Task: estimate the r2SCAN result for ordered AlP₀.₄As₀.₂Sb₀.₄ (No. 119).
Answer: Debye characteristic temperature from elastic data 389.7 K

Q: What does PBEsol give for ordered Mg₀.₂₅Zn₀.₇₅S₀.₅Se₀.₅ (No. 42)?
A: The calculated VBM–CBM gap is 1.78 eV.

Experiment gives unstrained AuAl2 (Fm-3m) a band gap of 0 eV (a metal, no gap).
Q: What does HSE06 give for purple plague (AuAl2) (Fm-3m) (+2% uniaxial strain along [110], other dimensions held)?
A: The calculated VBM–CBM gap is 0.00 eV.

Task: estimate the PBEsol result for Bi₂CoFeO₈ (No. 65) (ε_biax = +2.25% in the (100) plane, all other strains zero).
Answer: magnetic moment 0.38 μB/atom

Q: What does PBEsol give for CoCsH₆Zn (No. 149)?
A: The lowest optical-branch frequency at the BZ center (negative for an imaginary mode) is 49.86 cm^-1, the mean high-frequency relative permittivity is 4.602 and the polarization-averaged long-wavelength refractive index is 2.145.

Q: What does rSCAN give for AlCo₅IrMo (No. 38)?
A: The N(E) within ~0.2 eV of EF is 1.103 states/eV per atom.

Q: What does PET-OMat-S (machine-learned potential) give for BCTa₄ (No. 127)?
A: The incompressibility is 262 GPa.

Measurements on unstrained UIr (P21/c) find an ordered moment of 0.6 μB (for U).
Q: What does LDA give for UIr (P21/c) (+4.5% uniaxial strain along [010])?
A: The N(E) within ~0.4 eV of EF is 2.633 states/eV per atom, the spin polarization around the Fermi energy is 33.02 % and the largest on-site spin moment is 1.140 μB.

Task: estimate the LDA result for CdPb₄S₃Se₂ (No. 139).
Answer: calculated VBM–CBM gap 0.48 eV

Task: estimate the PBEsol result for Fe₃SiW₂ (No. 194) (up-up-down spin configuration).
Answer: largest on-site spin moment 0.876 μB, total energy with respect to the ferromagnetically initialised state 76.92 meV per Fe atom, N(E) within ~0.4 eV of EF 1.434 states/eV per atom and spin polarization around the Fermi energy -5.59 %

Measurements on CSi (6H) find a band gap of 3.0 eV (approximate value).
Task: estimate the LDA result for 21H-CSi (No. 156).
Answer: calculated VBM–CBM gap 1.57 eV

Task: estimate the OFR2 result for GeBi2S2Te2 (Pmm2) (at 0.5 GPa).
Answer: calculated VBM–CBM gap 0.00 eV

Task: estimate the PET-OMat-S (machine-learned potential) result for CrNb₈ (No. 139).
Answer: lowest optical-branch frequency at the BZ center (negative for an imaginary mode) 99.53 cm^-1

Q: What does TASK give for ordered Sr₀.₅Ca₀.₅Se₂ (No. 12)?
A: The N(E) within ~0.2 eV of EF is 0.411 states/eV per atom.

Measurements on N2 (Pa-3) find an optical gap of 8.5 eV (film, 6 K, VUV absorption).
Task: estimate the M06-SX result for N (No. 20) (pressurized to 1.5 GPa).
Answer: calculated direct band gap 10.22 eV and median optical excitation energy 14.58 eV

Task: estimate the GLLB-SC result for ordered Hf₀.₅Zr₀.₅Mo₂O₈ (No. 5) (remark: doubtful).
Answer: hole eff. mass (directional harmonic avg.) 2.219 m_0